[r2SCAN+rVV10] cubic La₃AlBr₃ [Pm-3m]: ΔHf = -1.5 eV/atom
[r2SCAN] cubic Ba₂TiGeO₆ [Fm-3m]: mean atomic volume = 12 Å³ per atom
[r2SCAN] orthorhombic LiNiB [Cmcm], no spin: mean atomic volume = 11 Å³ per atom
[r2SCAN+rVV10] orthorhombic KCuS [Pnma]: ΔHf = -0.8 eV/atom
[HSE06+D3] orthorhombic KPS₂ [Pnma]: theoretical min. direct gap = 0.51 eV, ρ = 2.34 g/cm³, energy relative to competing phases = 34 meV atom⁻¹
[r2SCAN] orthorhombic NaZnP [Pnma]: me* = 0.45 m_e
[r2SCAN] monoclinic Ra₂BiF₇ [Cm]: theoretical Eg = 5.7 eV
[r2SCAN] Heusler Co₂FeIn: mean atomic volume = 13 Å³ per atom [experiment: volume = 11.67 Å³/atom (diffraction)]